Computed values

compound	symmetry	method	volume per atom [Å^3/atom]	observed
TlAcSnCl₆	No. 143	r2SCAN+rVV10	27.2	-
ScOs	Pm-3m	r²SCAN	16.5	-
Y3Co4Ga7	Immm	r²SCAN	16.5	-
BaAuAs	Cmcm	r2SCAN+rVV10	28.8	-
NaInSe2	R-3m	r2SCAN+rVV10	23.7	volume 23.79 Å³/atom (diffraction)
ZrMoC₂	No. 194	r²SCAN	11.4	-
Ge₂TeSe	No. 160	r2SCAN+rVV10	25.0	-
Ca2Si2Br	R-3m	r2SCAN+rVV10	23.1	-
BaMo2N4	P6322	PBEsol	17.4	-
V6GaSi	Pm-3	r²SCAN	13.1	-
K₃NaHfTe₄	No. 62	r2SCAN+rVV10	38.4	-
LuRu₂Si₂	No. 139	r²SCAN	16.1	volume 16.06 Å³/atom (diffraction)
9R-BaGeO₃	-	r²SCAN	13.1	-
ThC₂	No. 139	vdW-DF3-opt2	15.2	ThC2 (C2/c): volume 14.69 Å³/atom (diffraction)
CsCuMoS₄	No. 82	r2SCAN+rVV10	25.8	-
HgZr(AsO₄)₂	No. 12	r²SCAN	15.8	-
CsMgH₃	No. 166	r²SCAN	16.6	-
monoclinic LaTaO₄	-	r²SCAN	13.7	volume 13.59 Å³/atom (diffraction)
BN	No. 136	r2SCAN+D4	6.1	BN (F-43m): volume 5.91 Å³/atom (diffraction)
antifluorite Rb₂Te	-	r²SCAN	52.1	-
Y₂NbRu₃	No. 65	r²SCAN	18.3	-
LaBi	Fm-3m	r2SCAN+rVV10	36.4	-
Pd₂HgZn	No. 139	r²SCAN	15.8	-
In₂MoS₂	No. 164	r2SCAN+rVV10	21.1	-
ScIrSb	Pnma	r²SCAN	19.4	-
ZrSnTe₄	No. 36	r2SCAN+rVV10	32.0	-
MgWB₄	No. 191	r²SCAN	9.0	-
BaHfN₂	No. 129	r2SCAN+rVV10	17.7	-
ZnAl	No. 194	PBEsol	15.2	-
ScZr₂O₅Br	No. 59	r2SCAN+D4	14.1	-
W2NiB2	Immm	r²SCAN	10.2	-
Li₂CuBe	No. 216	r²SCAN	11.6	-